Calculated properties

According to DFT-LDA, SnMgO2 (P4mm, #99) has an atomic volume of 16.7 Å3/atom. At the rev-vdW-DF2 level, CoBr2 (cobaltous bromide) (P-3m1, #164) (FM ordering) shows an atomic volume of 23.7 Å3/atom. According to DFT (PBE), SiSn (Cm, #8) (ε_biax = +1% in the (001) plane) has an atomic volume of 28.4 Å3/atom. At the AM05 level, B20 cobalt monosilicide (ε_biax = +1% in the (001) plane) shows an atomic volume of 10.7 Å3/atom. According to DFT (PBE), orthorhombic yttrium orthochromite (antiferromagnetic order between adjacent (010) planes) has an atomic volume of 11.1 Å3/atom. At the PET-OMAD-S+D3(BJ) (machine-learned potential) level, AlAuBr4 (Cmmm, #65) shows an atomic volume of 25.5 Å3/atom. According to DFT (PBEsol), PdPtSi2 (P2_1/m, #11) has an atomic volume of 14.7 Å3/atom. At the DFT (PBEsol) level, NbTaK2O6 (P4/mmm, #123) (P = 4 GPa) shows an atomic volume of 12.4 Å3/atom. At the rev-vdW-DF2 level, PbNiCl4 (C2/m) (-4.5% biaxial strain in the (100) plane) shows an atomic volume of 23.1 Å3/atom. According to PW91, ZnSe (Fm-3m) has an atomic volume of 19.3 Å3/atom. As measured, ZnSe (F-43m) has a volume of 22.55 Å³/atom (diffraction). According to DFT-LDA, CuScO2 (P-6m2) has an atomic volume of 11.6 Å3/atom. In the lab, CuScO2 (P63/mmc) shows a volume of 12.74 Å³/atom (290 K, diffraction). According to LAK, RuMoN2 (P6_3/mmc, #194) has an atomic volume of 10.3 Å3/atom. According to PET-OMat-S (machine-learned potential), MoTiN2 (P3m1, #156) has an atomic volume of 9.9 Å3/atom. According to MACE-MPA-0 (machine-learned potential), FePt (Pm-3m, #221) (P = 7.5 GPa) has an atomic volume of 14.0 Å3/atom. When FePt (P4/mmm) at ambient pressure is measured, the volume is 13.80 Å³/atom (diffraction). At the DFT (PBE) level, MnBaSb2 (I4/mmm, #139) (remark: not the ground state) shows an atomic volume of 30.8 Å3/atom. In experiments on it, the volume is 31.22 Å³/atom (diffraction). According to DFT (PBE), CuCo2Ru3 (Pm, #6) has an atomic volume of 12.6 Å3/atom.